Simulation summary

PBEsol gives In2NAs (P3m1, #156) a near-Fermi-level density of states (DOS, window half-width ≈ 0.2 eV) of 0.197 states/eV per atom. PBE predicts that Co3Cu2 (C2/m) (+1.6% biaxial strain in the (100) plane, other dimensions held) has a near-Fermi-level density of states (DOS, window half-width ≈ 0.2 eV) of 1.008 states/eV per atom, a degree of spin polarisation around E_F of -68.71 % and a largest single-site spin moment (m_max) of 1.640 μB. AM05 gives ThCoPb (P-62m, #189) a near-Fermi-level density of states (DOS, window half-width ≈ 0.2 eV) of 0.387 states/eV per atom. LDA (VWN) predicts that an ultrathin sheet of Fe2PCl (uniaxial strain of +1% parallel to the shortest primitive vector, no Poisson relaxation) has a near-Fermi-level density of states (DOS, window half-width ≈ 0.2 eV) of 0.843 states/eV per atom, a degree of spin polarisation around E_F of -22.20 % and a largest single-site spin moment (m_max) of 1.976 μB. r2SCAN predicts that SnReSe2Te2 (Pm) (at 4.5 GPa) has a near-Fermi-level density of states (DOS, window half-width ≈ 0.2 eV) of 0.402 states/eV per atom. PBEsol gives Na2ZrWS4 (P-6m2) (+1% biaxial strain in the (11-20) plane) a near-Fermi-level density of states (DOS, window half-width ≈ 0.2 eV) of 0.714 states/eV per atom. LDA predicts that TiPdSi4 (Amm2, #38) has a near-Fermi-level density of states (DOS, window half-width ≈ 0.2 eV) of 0.608 states/eV per atom. PBEsol predicts that Hf2Nb2VC5 (R3m, #160) (pressurized to 4.5 GPa) has a near-Fermi-level density of states (DOS, window half-width ≈ 0.2 eV) of 0.339 states/eV per atom. PBE gives Sn (R-3, #148) a near-Fermi-level density of states (DOS, window half-width ≈ 0.2 eV) of 0.189 states/eV per atom. PW91 predicts that Fe3Co4Pt (Cmmm, #65) (uniaxial strain ε = +2.4% along [001]) has a near-Fermi-level density of states (DOS, window half-width ≈ 0.2 eV) of 0.652 states/eV per atom, a degree of spin polarisation around E_F of -51.32 % and a largest single-site spin moment (m_max) of 2.786 μB. LAK gives TmAg2B2C (I4/mmm, #139) a near-Fermi-level density of states (DOS, window half-width ≈ 0.2 eV) of 0.865 states/eV per atom, a degree of spin polarisation around E_F of -78.47 % and a largest single-site spin moment (m_max) of 1.425 μB. r2SCAN gives LaAgZn (P-6m2, #187) a near-Fermi-level density of states (DOS, window half-width ≈ 0.2 eV) of 0.657 states/eV per atom and an average Fermi velocity of 4.487 10⁵ m/s. r2SCAN+rVV10 gives YCd3 (Fm-3m, #225) (pressurized to 1 GPa) a near-Fermi-level density of states (DOS, window half-width ≈ 0.2 eV) of 0.293 states/eV per atom and an average Fermi velocity of 9.167 10⁵ m/s. rev-vdW-DF2 gives InN (P-6m2) a near-Fermi-level density of states (DOS, window half-width ≈ 0.2 eV) of 0.213 states/eV per atom, an average Fermi velocity of 4.010 10⁵ m/s and an energy relative to wurtzite of 538.0 meV per atom. LDA gives B2 ZrRu (Pm-3m) a near-Fermi-level density of states (DOS, window half-width ≈ 0.2 eV) of 0.312 states/eV per atom and an average Fermi velocity of 7.099 10⁵ m/s. PW91 gives Ti2V2Si3Ge (Pm, #6) (uniaxial strain ε = +1.2% along [100]) a near-Fermi-level density of states (DOS, window half-width ≈ 0.2 eV) of 0.702 states/eV per atom. PBE gives NiPb3P4 (I-42m) (at 4 GPa) a near-Fermi-level density of states (DOS, window half-width ≈ 0.2 eV) of 0.230 states/eV per atom. PBEsol predicts that MnCoPtNi (Pmm2, #25) (remark: doubtful) has a near-Fermi-level density of states (DOS, window half-width ≈ 0.2 eV) of 1.425 states/eV per atom, an average Fermi velocity of 2.208 10⁵ m/s, a degree of spin polarisation around E_F of 0.25 % and a largest single-site spin moment (m_max) of 2.997 μB. PBE predicts that an ultrathin sheet of MoReSe4 has a near-Fermi-level density of states (DOS, window half-width ≈ 0.2 eV) of 0.480 states/eV per atom. LAK predicts that ordered Hf0.5Zr0.5C (P4/mmm, #123) has a near-Fermi-level density of states (DOS, window half-width ≈ 0.2 eV) of 0.101 states/eV per atom. PBE predicts that CoAl (P213) (+4.5% biaxial strain in the (111) plane, other dimensions held) has a near-Fermi-level density of states (DOS, window half-width ≈ 0.2 eV) of 0.923 states/eV per atom. LDA predicts that NbTaCSi (R3m, #160) has a near-Fermi-level density of states (DOS, window half-width ≈ 0.2 eV) of 0.680 states/eV per atom and an average Fermi velocity of 4.925 10⁵ m/s. LDA gives FeB-type HfSi (Pnma) (-1% uniaxial strain along [100]) a near-Fermi-level density of states (DOS, window half-width ≈ 0.2 eV) of 0.232 states/eV per atom. PBE predicts that Ni (Fm-3m) (+1.6% biaxial strain in the (111) plane) has a near-Fermi-level density of states (DOS, window half-width ≈ 0.2 eV) of 1.734 states/eV per atom, an average Fermi velocity of 2.702 10⁵ m/s, a degree of spin polarisation around E_F of -79.54 %, a largest single-site spin moment (m_max) of 0.632 μB, a strain-induced change in total energy of 6.684 meV per atom and an average in-plane normal stress (+ tensile, − compressive) of 6.033 GPa. When unstrained Ni (Fm-3m) is measured, the ordered moment is 0.6 μB (for Ni, reduced to saturation at 0 K). r2SCAN gives AlB2-type NbB2 (P6/mmm, #191) a near-Fermi-level density of states (DOS, window half-width ≈ 0.2 eV) of 0.329 states/eV per atom and an average Fermi velocity of 8.416 10⁵ m/s. LDA (VWN) predicts that HfTaSi4 (F222, #22) has a near-Fermi-level density of states (DOS, window half-width ≈ 0.2 eV) of 0.220 states/eV per atom. r2SCAN predicts that LiCd3 (Pm-3m) has a near-Fermi-level density of states (DOS, window half-width ≈ 0.2 eV) of 0.330 states/eV per atom, an average Fermi velocity of 12.33 10⁵ m/s, a shear modulus (VRH average) of 14.91 GPa, a VRH Young's modulus of 40.33 GPa, a C11 of 56.81 GPa and a C12 of 40.00 GPa. WC predicts that α-Zr (P63/mmc) (+1.12% shear strain between [0001] and [1-100]) has a near-Fermi-level density of states (DOS, window half-width ≈ 0.2 eV) of 1.044 states/eV per atom and an average Fermi velocity of 3.203 10⁵ m/s. PBEsol gives Mg2InPO2 (I4/mmm, #139) a near-Fermi-level density of states (DOS, window half-width ≈ 0.2 eV) of 0.121 states/eV per atom. PBEsol gives Ni2Cu3Al3 (P4mm, #99) (pressurized to 5 GPa) a near-Fermi-level density of states (DOS, window half-width ≈ 0.2 eV) of 0.386 states/eV per atom. r2SCAN predicts that InBAs2 (P3m1, #156) has a near-Fermi-level density of states (DOS, window half-width ≈ 0.2 eV) of 0.125 states/eV per atom. PBE predicts that hcp Ir (P63/mmc) (-1.5% biaxial strain in the (11-20) plane) has a near-Fermi-level density of states (DOS, window half-width ≈ 0.2 eV) of 1.194 states/eV per atom, a strain-induced change in total energy of 13.85 meV per atom and an average in-plane normal stress (+ tensile, − compressive) of -10.45 GPa.